Q: What does HSE06 hybrid DFT give for TaAu6Al (P4/mmm, #123)?
A: The calculated E_gap is 0.0 eV.

Q: What does PET-MAD-S 1.6 (machine-learned potential) give for LiPd2Sn (Fm-3m, #225) (at the lattice parameters of ZrPd2Sn)?
A: The lowest optical-branch frequency at the BZ center (negative for an imaginary mode) is 65.03 cm⁻¹.

Task: estimate the r2SCAN+D3(BJ) result for In2Ga2TeSeS2 (Cm, #8).
Answer: average bond length from Ga to its 4 closest atoms 2.501 angstrom and average bond length from In to its 4 closest atoms 2.620 angstrom

Task: estimate the GGA-PBEsol result for MgInZn2 (Cmmm, #65).
Answer: compression modulus 56 GPa

Q: What does rVV10 give for LiScCl4 (P2/m, #10)?
A: The atomic volume is 23 Å³/atom.

Q: What does GGA-PBEsol give for ScInAl2N4 (R-3m, #166) (remark: without LO-TO splitting)?
A: The ω_max(Γ) is 721 cm⁻¹.

Task: estimate the TM result for PbSiGe4 (Cc, #9).
Answer: calculated E_gap 0.0 eV

Q: What does PET-OMAD-S+D3(BJ) (machine-learned potential) give for Cd2Hg3S2Te3 (R3m, #160)?
A: The second-order elastic constant C44 is 9.70 GPa, the ν_H is 0.392, the isotropic aggregate V_P is 3.022 km s⁻¹, the transverse acoustic velocity v_T in polycrystalline form is 1.275 km s⁻¹ and the Debye temperature from elastic wave velocities is 139.1 K.

Task: estimate the HSE06 hybrid DFT result for KAlTe2 (C2, #5) (at the lattice parameters of KAlSe2).
Answer: calculated E_gap 2.4 eV

Q: What does GGA-PBEsol give for Ga2Al2Sb3P7 (Imm2, #44) (remark: without LO-TO splitting)?
A: The ω_max(Γ) is 414 cm⁻¹.

Task: estimate the HSE06 hybrid DFT result for CuGaSeTe (Cc, #9).
Answer: calculated E_g^dir 1.313 eV and m_h* (harmonic average over directions) 0.241 m0
As measured, CuGaSeTe (I-42d) has a band gap of 1.5 eV (film, optical transmittance and reflectance).

Task: estimate the SevenNet-l3i5 (machine-learned potential) result for Ru8Ga (I4/mmm).
Answer: lowest optical-branch frequency at the BZ center (negative for an imaginary mode) 89.75 cm⁻¹

Task: estimate the r2SCAN meta-GGA result for SnS2 (Pna2_1, #33).
Answer: static dielectric constant κ 9
Experimentally, SnS2 (P-3m1) has a static permittivity of 6.2 (along c).

Q: What does r2SCAN meta-GGA give for NaKAuAs (Ama2, #40)?
A: The m_h* (harmonic average over directions) is 0.739 m0.

Q: What does HSE06 hybrid DFT give for IrPtAl2 (Fm-3m, #225) (remark: without LO-TO splitting)?
A: The ω_max(Γ) is 322 cm⁻¹.

Q: What does PET-MAD-S 1.6 (machine-learned potential) give for ZnGeAs2 (C2, #5)?
A: The atomic volume is 23 Å³/atom.
In experiments on ZnGeAs2 (I-42d), the volume is 22.40 Å³/atom (diffraction).

Task: estimate the rev-vdW-DF2 result for rhombohedral graphite (C) (R-3m) (at 1 GPa) (remark: without LO-TO splitting).
Answer: ω_max(Γ) 1561 cm⁻¹
In experiments on C (diamond, Fd-3m) at ambient pressure, the highest zone-centre phonon is 1332 cm⁻¹ (single crystal, Raman).

Task: estimate the HSE06 hybrid DFT result for AgCuGa4 (P4/mmm, #123).
Answer: atomic volume 18 Å³/atom

Task: estimate the r2SCAN meta-GGA result for InGaBAs3 (Cm).
Answer: avg. 1NN shell distance (As site) 2.288 angstrom

Q: What does vdW-DF3-opt1 give for CsBeAs (P-6m2, #187)?
A: The m_h* (harmonic average over directions) is 0.385 m0, the VRH shear modulus G is 28.79 GPa, the VRH Young's modulus is 69.87 GPa, the relative total energy (C2/m phase taken as zero) is 78.53 meV/atom and the ν_H is 0.213.

Task: estimate the WC result for ScPdCuZn (F-43m).
Answer: density of states within about 0.2 eV of the Fermi energy 0.523 states/eV per atom and mean magnitude of the group velocity on the Fermi surface 6.077 10⁵ m/s

Q: What does GGA-PBEsol give for RuPdSi2 (Fm-3m, #225)?
A: The density of states within about 0.2 eV of the Fermi energy is 0.913 states/eV per atom, the mean magnitude of the group velocity on the Fermi surface is 3.819 10⁵ m/s, the second-order elastic constant C11 is 206.8 GPa, the second-order elastic constant C12 is 226.3 GPa, the second-order elastic constant C44 is 64.24 GPa and the direction-averaged Drude plasma frequency is 6.809 eV.

Task: estimate the TM result for α-PbO2-type GeO2 (Pbcn) (+1.5% shear strain between [010] and [100]).
Answer: strain energy 1.236 meV/atom and tangential stress 2.696 GPa

Task: estimate the HSE06 hybrid DFT result for BaSrOsH6 (F-43m).
Answer: isotropic aggregate V_P 3.804 km s⁻¹, transverse acoustic velocity v_T in polycrystalline form 2.117 km s⁻¹ and Debye temperature from elastic wave velocities 295.6 K